{"compound": "rhombohedral B₄AlNAs₄", "space_group": "R3m", "method": "PBEsol", "remark": "doubtful", "mean electronic relative permittivity": 9.215, "long-wavelength refractive index (mean over directions)": 3.036}
{"compound": "LiO4I", "space_group": "I41/a", "method": "PBEsol", "mean electronic relative permittivity": 4.134, "long-wavelength refractive index (mean over directions)": 2.033}
{"compound": "cubic TlCl", "space_group": "Fm3̄m", "system": "+1.5% uniaxial strain parallel to [001]", "experiment": "unstrained TlCl (Pm-3m): electronic permittivity 5.1 (table mostly at 300 K)", "method": "PBEsol", "mean electronic relative permittivity": 4.170}
{"compound": "YGaN2", "space_group": "P3m1", "method": "PBEsol", "remark": "doubtful", "mean electronic relative permittivity": 7.362, "long-wavelength refractive index (mean over directions)": 2.713}
{"compound": "rhombohedral PbSiO₃", "space_group": "R32", "experiment": "PbSiO3 (monoclinic): refractive index 1.961 (at 589 nm, anisotropic crystal)", "method": "PBE", "remark": "doubtful", "mean electronic relative permittivity": 6.458, "long-wavelength refractive index (mean over directions)": 2.541}
{"compound": "trigonal TiSiC₂", "space_group": "P3m1", "system": "biaxial ε_∥ = +0.75%, (0001) plane", "method": "PBEsol", "remark": "doubtful", "mean electronic relative permittivity": 13.77}
{"compound": "B1 PbTe", "experiment": "electronic permittivity 32.6 (rock-salt), refractive index 5.5 (infrared)", "method": "PBE", "remark": "doubtful", "mean electronic relative permittivity": 26.33, "long-wavelength refractive index (mean over directions)": 5.131}
{"compound": "HfZrS3Se", "space_group": "P3m1", "method": "PBE+D3(BJ)", "remark": "doubtful", "mean electronic relative permittivity": 11.16}
{"compound": "rhombohedral Ge₅Si₉", "space_group": "R3m", "method": "PBEsol", "remark": "doubtful", "mean electronic relative permittivity": 14.55, "long-wavelength refractive index (mean over directions)": 3.814}
{"compound": "cubic Na₃AuO", "space_group": "Pm3̄m", "method": "PBEsol", "remark": "doubtful", "mean electronic relative permittivity": 6.458, "long-wavelength refractive index (mean over directions)": 2.541}
{"compound": "rock-salt CsF", "experiment": "electronic permittivity 2.16, refractive index 1.472 (cubic, single crystal, at 1000 nm, 298 K)", "method": "PBE+D3(BJ)", "mean electronic relative permittivity": 2.333, "long-wavelength refractive index (mean over directions)": 1.528, "birefringence (extraordinary less ordinary index)": 0.000}
{"compound": "CaZn5O6", "space_group": "R3", "method": "PBEsol", "remark": "doubtful", "mean electronic relative permittivity": 4.704, "long-wavelength refractive index (mean over directions)": 2.169}
{"compound": "orthorhombic ZrO₂", "space_group": "Ccce", "system": "using the TiO₂ cell parameters", "experiment": "unstrained ZrO2 (phase not stated): electronic permittivity 4.8 (from refractive index squared), refractive index 2.19 (average index)", "method": "PBEsol", "mean electronic relative permittivity": 5.648, "long-wavelength refractive index (mean over directions)": 2.377}
{"compound": "SrHI", "space_group": "P4/nmm", "method": "LDA", "mean electronic relative permittivity": 4.653, "long-wavelength refractive index (mean over directions)": 2.157, "birefringence (extraordinary less ordinary index)": 0.026}
{"compound": "tetragonal PbAl₂Te₄", "space_group": "I422", "method": "PBEsol", "remark": "doubtful", "mean electronic relative permittivity": 14.12, "long-wavelength refractive index (mean over directions)": 3.757}
{"compound": "rutile (TiO₂)", "experiment": "electronic permittivity 7.3 (rutile, square of refractive index), refractive index 2.9 (rutile, larger of the two principal indices)", "method": "PBEsol", "mean electronic relative permittivity": 7.950, "long-wavelength refractive index (mean over directions)": 2.820}
{"compound": "hexagonal AgCl", "space_group": "P6₃/mmc", "experiment": "AgCl (Fm-3m): electronic permittivity 3.92 (298 K), refractive index 1.98 (infrared window material)", "method": "r²SCAN", "mean electronic relative permittivity": 3.726, "long-wavelength refractive index (mean over directions)": 1.930}
{"compound": "B1 LiH", "system": "biaxial ε_∥ = -3%, (111) plane", "experiment": "unstrained LiH (NaCl type, Fm-3m): electronic permittivity 3.6 (infrared reflectivity oscillator fit)", "method": "LDA", "mean electronic relative permittivity": 5.020}
{"compound": "zinc-blende ZnTe", "system": "biaxial ε_∥ = +0.8%, (001) plane", "experiment": "unstrained ZnTe (F-43m): electronic permittivity 7.28 (300 K); unstrained ZnTe (zincblende, F-43m): refractive index 2.8 (at 1030 nm)", "method": "PBEsol", "remark": "doubtful", "mean electronic relative permittivity": 9.149, "long-wavelength refractive index (mean over directions)": 3.025}
{"compound": "NaCl-type SrTe", "method": "PBEsol", "mean electronic relative permittivity": 6.234}
{"compound": "zinc-blende InP", "space_group": "F-43m", "experiment": "electronic permittivity 9.61 (zincblende, from oscillator fit, infrared reflectance), refractive index 3.05 (at 10000 nm)", "method": "PBEsol+D3(BJ)", "remark": "doubtful", "mean electronic relative permittivity": 11.43, "long-wavelength refractive index (mean over directions)": 3.381}
{"compound": "trigonal BeZnSeTe", "space_group": "P3m1", "method": "PBE", "remark": "doubtful", "mean electronic relative permittivity": 7.267}
{"compound": "Al2PAs", "space_group": "R3m", "method": "PBE", "mean electronic relative permittivity": 8.741}
{"compound": "rutile GeO₂", "system": "under an applied pressure of 3 GPa", "experiment": "GeO2 (P42/mnm) at ambient pressure: electronic permittivity 4.1 (in the basal plane); GeO2 (tetragonal, rutile, P42/mnm) at ambient pressure: refractive index 2.05", "method": "LDA", "mean electronic relative permittivity": 4.370, "long-wavelength refractive index (mean over directions)": 2.090}
{"compound": "orthorhombic AlBN₂", "space_group": "Pmc2₁", "system": "+3% uniaxial strain parallel to [100]", "method": "LDA", "mean electronic relative permittivity": 4.798, "long-wavelength refractive index (mean over directions)": 2.190}
{"compound": "rhombohedral InGa₄AlP₆", "space_group": "R3", "method": "PBEsol", "remark": "doubtful", "mean electronic relative permittivity": 10.20, "long-wavelength refractive index (mean over directions)": 3.194}
{"compound": "monoclinic TaSbO₅", "space_group": "Pm", "system": "+3.6% uniaxial strain parallel to [010]", "method": "PBE", "remark": "doubtful", "mean electronic relative permittivity": 5.158, "long-wavelength refractive index (mean over directions)": 2.271}
{"compound": "rock-salt CaSe", "experiment": "electronic permittivity 5.04 (rock-salt), refractive index 2.274 (B1, at 589 nm)", "method": "r²SCAN+D3(BJ)-ATM", "mean electronic relative permittivity": 5.114, "long-wavelength refractive index (mean over directions)": 2.261, "birefringence (extraordinary less ordinary index)": 0.000}
{"compound": "tetragonal ScInN₂", "space_group": "P4/nmm", "method": "PBE", "remark": "doubtful", "mean electronic relative permittivity": 10.05, "long-wavelength refractive index (mean over directions)": 3.170}
{"compound": "trigonal BeHgZn₂S₄", "space_group": "P3m1", "method": "PBE", "remark": "doubtful", "mean electronic relative permittivity": 6.555, "long-wavelength refractive index (mean over directions)": 2.560}
{"compound": "rock-salt ZnO", "space_group": "Fm3̄m", "experiment": "ZnO (P63mc): electronic permittivity 3.7 (optical frequencies)", "method": "PBE", "mean electronic relative permittivity": 5.550}
{"compound": "hexagonal CdS", "space_group": "P6₃/mmc", "experiment": "CdS (P63mc): refractive index 2.44; CdS (wurtzite, P63mc): electronic permittivity 5.32 (298 K)", "method": "PBEsol", "remark": "doubtful", "mean electronic relative permittivity": 9.925, "long-wavelength refractive index (mean over directions)": 3.150}